According to r2SCAN+U, with Tm³⁺ and U = 8 eV, TmCu3I3Cl3 (P-31m) (U: 8, valence: 3) has a top of the occupied 4f states (r2SCAN+U) of -8.7 eV and a bottom of the unoccupied 4f states (r2SCAN+U) of 0.80 eV. At the r2SCAN+rVV10 level, Tb7FeI12 (R-3) (remark: 4f moments left out; the magnetic order is undecided) shows a maximum local moment m_max of 0.64 Bohr magnetons, a magnetization of 0.02 T and an energy gain of the FM state over the most stable alternative spin configuration of 0.0 meV per magnetic atom. According to r²SCAN, CaCoNiSi2 (I-4m2) (remark: the magnetic order is undecided) has a magnetization M of 0.00 μB/atom. At the PBEsol level, TiTa6CrP8 (Cmm2) shows a density of 9.96 g/cm3, an E_compound − E_competing phases of 48 meV per atom and an electronic DOS g(EF) of 0.08 per eV per atom. According to r²SCAN, the (101) surface of Mo3Ge2Si4 (Immm) has a work function of 5.03 eV. According to HSE06, Er3Au3Sb4 (I-43d) (remark: 4f levels left out) has a computed band gap of 0.97 eV. At the HSE06 level, BaHf3V8O24 (P-1) (remark: the magnetic order is undecided) shows a magnetization M of 0.17 μB/atom. At the HSE06 level, MnGa3O6 (P-1) shows a mean atomic volume of 10.8 Å^3/atom. According to HSE06, Ca3TeO6 (R-3) has a computed band gap of 5.07 eV. According to r²SCAN, ordered TaRu2Sn0.5Ge0.5 (P4/mmm) has a mean atomic volume of 15.3 Å^3/atom. According to r²SCAN, Pt3In5 (I4/mmm) has a mean atomic volume of 20.8 Å^3/atom. At the r²SCAN level, the (221) surface of Nb6PdAu (Pm-3) shows a work function of 3.91 eV. At the r²SCAN level, ordered Hg0.625Zn0.375S (I-4m2) shows a mean atomic volume of 23.4 Å^3/atom. According to r²SCAN, LiV6O7 (C2/m) has a maximum local moment m_max of 1.97 Bohr magnetons, a magnetization of 0.00 T, a Fermi-level spin polarization magnitude of 0.00 % and an energy gain of the FM state over the most stable alternative spin configuration of -335 meV per magnetic atom. According to r2SCAN+D4, Al4HfS8 (P2/m) has a bulk modulus B0 of 38 GPa. At the r²SCAN level, Pb10Ir6O27 (R3m) shows a rigidity modulus of 72 GPa and an E-modulus of 183 GPa. At the r²SCAN level, Ni3Sb (Pmmn) shows a heat of formation of -0.10 eV per atom. Experiment gives it a formation enthalpy of -75.3 kJ/mol (δ). According to HSE06, LaGdAl2O6 (R32) has a computed Eg^dir of 5.89 eV. According to r²SCAN, In4Ga5P9 (I-4m2) has a computed Eg^dir of 1.42 eV. At the r²SCAN level, the (101) surface of manganese disilicide (MnSi2) (P4/mmm) shows a surface energy γ of 1.63 J/m^2. According to HSE06, Y2Th2UO10 (R-3m) has a computed band gap of 3.00 eV. According to r²SCAN, lithium ditellurite (Li2Te2O5) (Pbcn) has a mean atomic volume of 14.2 Å^3/atom. In the lab, Li2Te2O5 (P21/c) shows a volume of 13.79 Å³/atom (diffraction). According to r²SCAN, BPH (Cm) has a heat of formation of -0.29 eV per atom. According to r²SCAN, the (0001) surface of Ti9Ta11Sn2Ge6C16 (R-3m) (slab: large) has a r2SCAN-calculated fluorine adsorption energy ΔE_F of -0.64 eV.